## rhombohedral Y₂Ga₃Al₂N₇ [R3m, no. 160]
PET-OMAD-S+D3(BJ) (machine-learned potential) results
C44: 97.85 GPa
Poisson's ratio νH in the Hill approximation: 0.268
polycrystalline P-wave velocity: 7.627 km/s
polycrystalline transverse sound velocity: 4.293 km/s
θD from elastic constants: 655.0 K

## alpha-Si₃N₄ [P31c, no. 159]
MACE-MPA-0 (machine-learned potential) results
C44: 124.3 GPa

## trigonal Ga₅AlP₅Sb [P3m1, no. 156]
PET-OMat-S (machine-learned potential) results
C44: 35.83 GPa

## tetragonal Na₂TaNbO₆ [P4/mmm, no. 123]
MACE-MPA-0 (machine-learned potential) results
C44: 72.86 GPa
Poisson's ratio νH in the Hill approximation: 0.269
polycrystalline P-wave velocity: 7.633 km/s
polycrystalline transverse sound velocity: 4.289 km/s
θD from elastic constants: 608.2 K

## tetragonal Fe₂Pd [I4/mmm, no. 139]
MACE-MPA-0 (machine-learned potential) results
C44: 76.56 GPa
Poisson's ratio νH in the Hill approximation: 0.343
polycrystalline P-wave velocity: 4.846 km/s
polycrystalline transverse sound velocity: 2.372 km/s
θD from elastic constants: 333.6 K

## LaCuNCl [R3m]
PET-MAD-S 1.6 (machine-learned potential) results
C44: 3.52 GPa
Poisson's ratio νH in the Hill approximation: 0.414

## tetragonal NaAlSi [P4/nmm, no. 129]
SevenNet-l3i5 (machine-learned potential) results
C44: 12.93 GPa
Poisson's ratio νH in the Hill approximation: 0.305
polycrystalline P-wave velocity: 4.993 km/s
polycrystalline transverse sound velocity: 2.645 km/s
θD from elastic constants: 319.9 K
experiment: Debye temperature = 385 K (tetragonal anti-PbFCl type, calorimetric, low-temperature heat capacity)

## trigonal Cd₂HgS₂Se [P3m1, no. 156]
Stillinger-Weber (force field) results
C44: 29.15 GPa
Poisson's ratio νH in the Hill approximation: 0.276
polycrystalline P-wave velocity: 4.119 km/s
polycrystalline transverse sound velocity: 2.291 km/s
θD from elastic constants: 256.9 K

## hexagonal Zn₂Sc₂O₅ [P6₃/mmc, no. 194]
SevenNet-0 (machine-learned potential) results
C44: 41.06 GPa
Poisson's ratio νH in the Hill approximation: 0.347
polycrystalline P-wave velocity: 6.876 km/s
polycrystalline transverse sound velocity: 3.324 km/s
θD from elastic constants: 477.4 K

## TiIrSi2 [P4/mmm]
MACE-MPA-0 (machine-learned potential) results
remark: doubtful: it relaxed to a cell whose proportions differ from the given one's by over 8%
C44: 54.78 GPa
Poisson's ratio νH in the Hill approximation: 0.401
polycrystalline P-wave velocity: 5.732 km/s
polycrystalline transverse sound velocity: 2.328 km/s
θD from elastic constants: 330.1 K

## trigonal InGaAlP₃ [P3m1, no. 156]
PET-OMAD-S (machine-learned potential) results
C44: 31.37 GPa

## trigonal In₂GaSb₃ [P3m1, no. 156]
PBE results
remark: doubtful
C44: 18.38 GPa
Poisson's ratio νH in the Hill approximation: 0.276
empirical Vickers hardness estimate: 3.080 GPa
polycrystalline P-wave velocity: 3.507 km/s
polycrystalline transverse sound velocity: 1.952 km/s
θD from elastic constants: 199.1 K

## trigonal ordered Cd₀.₅Hg₀.₅Te [P3m1, no. 156]
PBE results
C44: 10.51 GPa
Poisson's ratio νH in the Hill approximation: 0.336
polycrystalline P-wave velocity: 2.825 km/s
polycrystalline transverse sound velocity: 1.404 km/s
θD from elastic constants: 141.3 K

## cubic LiMgPdSn [F-43m, no. 216]
PBE results
C44: 63.59 GPa
Poisson's ratio νH in the Hill approximation: 0.284
polycrystalline P-wave velocity: 4.541 km/s
polycrystalline transverse sound velocity: 2.495 km/s
θD from elastic constants: 318.8 K

## tetragonal ordered InP₀.₂₅As₀.₇₅ [I-42m, no. 121]
GFN1-xTB (tight binding) results
C44: 20.05 GPa

## tetragonal Y₄Pd₄InBi [P4/m, no. 83]
PET-OMAD-S (machine-learned potential) results
C44: 37.53 GPa

## tetragonal HfZr₂TiSe₈ [P-4m2, no. 115]
SevenNet-0 (machine-learned potential) results
C44: 10.16 GPa
Poisson's ratio νH in the Hill approximation: 0.414
polycrystalline P-wave velocity: 4.429 km/s
polycrystalline transverse sound velocity: 1.698 km/s
θD from elastic constants: 200.9 K

## tetragonal Cs₂BaPbCl₆ [P4/mmm, no. 123]
MACE-MPA-0+D3(BJ) (machine-learned potential) results
C44: 4.16 GPa

## tetragonal Ga₃NAs₂ [I-4m2, no. 119], constrained to the Al₃NAs₂ lattice
PBEsol results
C44: 58.56 GPa
Poisson's ratio νH in the Hill approximation: 0.300
polycrystalline P-wave velocity: 5.389 km/s
polycrystalline transverse sound velocity: 2.882 km/s
θD from elastic constants: 367.8 K

## V4WCN4 [P3m1]
PET-OMat-S (machine-learned potential) results
C44: 184.3 GPa
Poisson's ratio νH in the Hill approximation: 0.231
polycrystalline P-wave velocity: 8.698 km/s
polycrystalline transverse sound velocity: 5.142 km/s
θD from elastic constants: 811.8 K

## tetragonal Sr₂NbSnO₆ [P4/mmm, no. 123]
SevenNet-l3i5 (machine-learned potential) results
C44: 55.62 GPa
Poisson's ratio νH in the Hill approximation: 0.289
polycrystalline P-wave velocity: 6.516 km/s
polycrystalline transverse sound velocity: 3.551 km/s
θD from elastic constants: 490.3 K

## rock-salt ZnTe [Fm-3m, no. 225]
r2SCAN results
C44: 23.63 GPa
Poisson's ratio νH in the Hill approximation: 0.316
polycrystalline P-wave velocity: 3.744 km/s
polycrystalline transverse sound velocity: 1.943 km/s
θD from elastic constants: 226.1 K
experiment: ZnTe (F-43m): Poisson's ratio = 0.3, longitudinal speed of sound = 3.8 km/s (298 K), Debye temperature = 220 K

## rhombohedral ordered Ba₀.₅Sr₀.₅O [R-3m, no. 166], constrained to the BaHgO₂ lattice
PBE+D3(BJ) results
C44: -47.29 GPa

## trigonal TaSi₃C₄ [P3m1, no. 156]
PET-MAD-S 1.6 (machine-learned potential) results
C44: 92.71 GPa
Poisson's ratio νH in the Hill approximation: 0.238
polycrystalline P-wave velocity: 8.104 km/s
polycrystalline transverse sound velocity: 4.749 km/s
θD from elastic constants: 698.8 K